First-principles data

Calculations on monoclinic ordered Ga₀.₂Al₀.₈ (space group C2/m) with PBEsol yield a volume of 16.5 Å³/atom.
With PBE0@PBE, we obtain for trigonal Mg₃SSeTe (space group P3m1) a calculated band gap of 2.89 eV.
Calculations on trigonal HfS₆Zr₂ (112̄0) (space group P3̄m1) (7.0-Å-thick slab) with HSE06 yield a calculated band gap of 1.90 eV.
With r²SCAN+D3(BJ), we obtain for a two-dimensional structure of hexagonal ordered GaTe₀.₅Se₀.₅ (space group P6₃mc) (4L) (remark: doubtful) a mean electron mass of 0.16 m_e.
Calculations on monoclinic O₆Si₂Sn (space group C2) with PBEsol yield a mean electron mass of 0.57 m_e.
With PET-OMat-S+D3(BJ) (machine-learned potential), we obtain for orthorhombic Ge₃Si₂Sn (010) (space group Imm2) (H-capped slab of thickness 6.1 Å) a surface energy relative to the bulk and H2 molecules of 0.326 J/m².
Calculations on anatase O₂Ti (110) (6.7-Å-thick slab) with HSE06 yield an electron affinity of 3.72 eV. Measurements on O2Ti (anatase, I41/amd) find an electron affinity of 3.9 eV.
With PBEsol, we obtain for Zn_Ga in a sheet of Al₃Ga₂InTe₆ (1 out of 6) (remark: doubtful) a net spin moment of the cell of 0.499 μB and a largest spin moment on one atom of 0.100 μB.
With PET-OMAD-S (machine-learned potential), we obtain for cubic CGe₃Sn₄ (space group P4̄3m) a highest zone-centre vibration of the computed cell of 460.4 cm⁻¹ and an energy of mixing from SnGe and SnC in the F-43m structure of 114.2 meV/atom.
With LDA, we obtain for tetragonal BrClTi (100) (space group P4/nmm) (4.4-Å-thick slab) a surface energy of 0.35 J/m2.
With PBEsol, we obtain for the (111) surface of Na2PtH6 (space group Fm-3m) (12.5 Å film) a surface energy of 0.19 J/m2.
Calculations on Ge6S3Se2Te (space group P3m1) with PBEsol yield a calculated widest gap near the Fermi level of 0.259 eV and a calculated gap between filled and empty levels of 0.259 eV.
With LDA, we obtain for Ag substituting for Cd in CdSiN2 (space group R3m) (1 in 7) a net spin moment of the cell of 1.071 μB and a largest spin moment on one atom of 0.083 μB.
Calculations on coloradoite (HgTe) with Stillinger-Weber (force field) yield a volume of 33.7 Å³/atom. As measured, it has a volume of 33.85 Å³/atom (diffraction).
Calculations on Ta_W in WC-type NW (1 out of 18) with PBE yield a substitution energy of -2.16 eV.
With PET-OMAD-S (machine-learned potential), we obtain for cubic Cd₃PbSe₄ (space group Pm3̄m) a shear modulus (Hill average) of 27.69 GPa, a Young's modulus (Hill average) of 72.58 GPa, a highest zone-centre vibration of the computed cell of 150.7 cm⁻¹, a Poisson's ratio (Hill average) of 0.311, a longitudinal speed of sound in a polycrystal of 3.668 km/s and a transverse speed of sound in a polycrystal of 1.922 km/s.
Calculations on orthorhombic O₆Pb₂TiZr (010) (space group Amm2) (12.0-Å-thick slab) with PBE yield an ionization energy of 5.29 eV.
With PBEsol+D3(BJ), we obtain for N_O in low quartz (O₂Si) (1 out of 18) a net spin moment of the cell of 1 μB and a largest spin moment on one atom of 0.283 μB.
Calculations on I_Te in 2H-MoTe₂ (1 out of 16) with WC (remark: doubtful: it includes the strain energy of another functional's geometry) yield a substitution energy of 0.75 eV.
With PBE, we obtain for hexagonal GeMnPd (space group P6̄2m) a net moment of 1.10 μB/atom. In experiments on it, the net moment is 1.17 μB/atom (at 6 K).
With PET-OMat-S (machine-learned potential), we obtain for As substituting for S in PaSO (space group F-43m) (1 in 8) a substitution energy of 1.84 eV.
With r²SCAN, we obtain for orthorhombic Cd₂MgTe₅Zn₂ (010) (space group Imm2) (4.5-Å-thick slab) an electron affinity of 3.13 eV.
With PBEsol, we obtain for trigonal ordered Hg₀.₅Mg₀.₅S (space group P3m1) a calculated widest gap near the Fermi level of 0.738 eV and a calculated gap between filled and empty levels of 0.738 eV.
Calculations on orthorhombic ordered Ga₀.₂₅Al₀.₇₅N (100) (space group Pmn2₁) (4.7-Å-thick slab) with PBE0@PBE yield a calculated band gap of 3.80 eV. When Ga0.25Al0.75N (alloy, wurtzite, P63mc) is measured, the band gap is 5.25 eV (film, 300 K, deep-UV photoluminescence).